Computed values

F$_4$MnNi (Cmmm, No. 65), -1.6% strain applied along the [100] axis by PBE+U → volume 12.3 Å^3/atom
Ru3RhAl4 (Im-3m) by r2SCAN meta-GGA → volume 13.3 Å^3/atom
Sr3ZrHfTiO9 (Amm2), at 10 GPa by DFT (PBEsol) → electron band mass 0.56 m_e
zinc-blende CdS (F-43m), +0.75% biaxial strain in the (110) plane by DFT (PBEsol) (remark: without LO-TO splitting) → highest Γ-point phonon frequency 232 1/cm [expt.: CdS (F-43m): highest zone-centre phonon 246 cm⁻¹ (film, 4.1 nm, 100 K, in situ resonant Raman)]